DFT results

AgGaGeSe₄ (space group I-4, #82), +2.4% [100] uniaxial strain by WC → cell volume per atom 25 Å^3/atom
Cs₃As₂Cl₉ (space group P-3m1, #164) by MS-PBEl → cell volume per atom 35 Å^3/atom
SrMgZnIn₂ (space group I-4m2, #119) by GGA-PBEsol → cell volume per atom 25 Å^3/atom
LaRu₂SiP (space group I4mm, #107) by AM05 → cell volume per atom 17 Å^3/atom
Zr₃VC₂N₂ (space group P-6m2, #187) by r²SCAN → cell volume per atom 11 Å^3/atom
cadmium diarsenide (space group P4₃2₁2, #96) by r²SCAN+D3(BJ) → cell volume per atom 27 Å^3/atom
Nb2Co (space group I4/mcm) by GGA-PBEsol → cell volume per atom 15 Å^3/atom
ordered Mo₀.₅W₀.₅S₃ (space group C2/m, #12) by PET-MAD-S 1.6 (machine-learned potential) → cell volume per atom 19 Å^3/atom
AlNiP (space group I4/mmm, #139) by PET-OMat-S (machine-learned potential) → cell volume per atom 13 Å^3/atom
Mg₂Hg₂SeTe₃ (space group P3m1, #156) by GGA-PBEsol → cell volume per atom 32 Å^3/atom
InB3N3As (space group R3m) by PET-OMAD-S (machine-learned potential) → cell volume per atom 10 Å^3/atom
NiAs-type niobium monosulfide (space group P6₃/mmc, #194) by HSE → cell volume per atom 15 Å^3/atom; vs lab value: volume 15.42 Å³/atom (diffraction)
AgCu₅ (space group P-62m, #189) by PBEsol+D3(BJ) → cell volume per atom 12 Å^3/atom
Be₃RuTi₄ (space group Im-3m, #229) by GGA-PBEsol → cell volume per atom 13 Å^3/atom
Al₃B₃As₄Sb₂ (space group P3m1, #156), under biaxial strain of +1.5% in the (0001) plane by AM05 (remark: doubtful: the k-mesh, or the interpolation on it, may be too coarse) → cell volume per atom 20 Å^3/atom
anti-CdI2-type dititanium oxide by PET-MAD-S 1.6 (machine-learned potential) → cell volume per atom 12 Å^3/atom